First-principles data

Within r2SCAN+rVV10, IrCu [R-3m] is found to have a DOS near EF (about ±0.2 eV) of 1.131 states/eV per atom and a ⟨vF⟩ of 3.803 10⁵ m/s.

InGaNAs [P3m1] was studied in PBE, where its DOS near EF (about ±0.2 eV) equals 0.308 states/eV per atom.

A (100) thin film of tungsten phosphide WP (about 9 Å thick, with nitrogen in place of the outermost phosphorus) was studied in PW91, where its DOS near EF (about ±0.2 eV) equals 0.585 states/eV per atom.

A (010) thin film of intermetallic PbBi (slab thickness of about 13 Å, indexed in the ordered cell, Pb atoms nearest the surface replaced with Sn) was studied in PBE, where its DOS near EF (about ±0.2 eV) equals 0.496 states/eV per atom.

tetragonal HfO2 was studied in HSE06@PBE, where its theoretical lowest direct band-gap energy E_dir equals 6.606 eV. In experiments on HfO2 (monoclinic, P21/c), the smallest direct gap is 5.61 eV (powder, 300 K, diffuse reflectance).

TaNbO5 [Pm] was studied in vdW-DF2, where its theoretical largest spacing between adjacent energy levels near the Fermi level equals 1.738 eV and its theoretical energy separation between the highest filled and lowest empty states equals 1.738 eV.

The (10-10) surface of TiSiC2 [P63mc] (13.8 Å film) was studied in AM05, where its E_vac − E_CBM equals 3.15 eV.

intermetallic AgCu (11-20) [P3m1] (film thickness 4.1 Å) was studied in LDA (remark: doubtful), where its electron work function equals 4.76 eV.

ordered AlAs0.5Sb0.5 (11-20) [R3m] (film thickness 4.2 Å) was studied in PBE, where its ⟨dNN⟩ equals 2.483 Å, its extent of the slab's atomic coordinates along the surface normal equals 2.936 Å and its min. internuclear distance equals 2.420 Å.

Within vdW-DF-C09, intermetallic RuCo4 (001) [C2/m] (film thickness 15.8 Å) is found to have an electron work function of 4.16 eV.

Within r2SCAN, Bi substituting for Si in SrAlSi [P-6m2] (1 in 8) is found to have a substitutional energy of 0.60 eV.

Within r2SCAN, a substitutional Ga impurity at the Al site in intermetallic IrCuAl4 [I422] (substituted fraction x = 1/16) is found to have a lattice parameter along the a axis of 6.027 Å, a lattice constant c of 4.963 Å, an average nearest-neighbor distance at the 15-coordinate dopant site of 2.960 Å and a lattice volume change on a per-atom basis of 0.133 %.

Se [P3121] was studied in HSE06, where its theoretical largest spacing between adjacent energy levels near the Fermi level equals 1.123 eV and its theoretical energy separation between the highest filled and lowest empty states equals 1.123 eV. Measurements on it find a band gap of 1.8 eV (298 K).

Within PBE+D3(BJ), a substitutional Ge impurity at the As site (site 1 of 2) in Al3AsP2 [P1] (substituted fraction x = 1/4) (remark: doubtful: it includes the strain energy of another functional's geometry) is found to have a substitutional energy of 1.87 eV.

Within MACE-MPA-0 (machine-learned potential), wolframite-type O4ScTa (001) (film thickness 10.1 Å) is found to have a γ_surf of 1.24 J m⁻².

Within PBE, the (11-20) surface of AgCuAl2O4 [P-6m2] (5.8 Å film) is found to have a γ_surf of 1.09 J m⁻².

Within r2SCAN, the (11-20) surface of LiSn2As2 [R-3m] (6.0 Å film) is found to have a DOS near EF (about ±0.2 eV) of 0.220 states/eV per atom.

intermetallic Fe4Ni (010) [Fmmm] (film thickness 6.0 Å) was studied in PBE, where its ⟨dNN⟩ equals 2.450 Å, its extent of the slab's atomic coordinates along the surface normal equals 4.007 Å and its min. internuclear distance equals 2.393 Å.

The (001) surface of AlPO4 [P21] (13.5 Å film) was studied in HSE06@PBE, where its theoretical band gap Eg equals 6.38 eV. In the lab, bulk AlPO4 (phase not stated) shows an optical gap of 8.1 eV.

Within PBEsol, a substitutional Ga impurity at the Au site in intermetallic PdAu [R-3m] (substituted fraction x = 1/16) is found to have a lattice parameter along the a axis of 2.825 Å, a lattice constant c of 13.57 Å, an average nearest-neighbor distance at the 12-coordinate dopant site of 2.773 Å and a lattice volume change on a per-atom basis of -0.606 %.

Within PBEsol, the (100) surface of bct Sn [I4/mmm] (7.9 Å film) is found to have a ⟨dNN⟩ of 3.197 Å, an extent of the slab's atomic coordinates along the surface normal of 5.897 Å and a min. internuclear distance of 3.197 Å.

Ge3Ni2PdPtSi [Pm] was studied in MACE-MPA-0 (machine-learned potential), where its G_VRH equals 47.99 GPa, its VRH Young's modulus equals 128.1 GPa, its Γ-point frequency of the computational cell's topmost phonon branch equals 310.8 cm-1 and its mixing enthalpy with respect to Pm PtPdNi2Ge4 and Pm PtPdNi2Si4 equals 9.919 meV/atom.

Within PBE, layered alpha-AlLiO2 (11-20) (film thickness 4.2 Å) is found to have an ionisation energy of 5.31 eV.

A sheet of Cr2Si2Te5S was studied in HSE06 (remark: doubtful), where its ionisation energy equals 5.58 eV.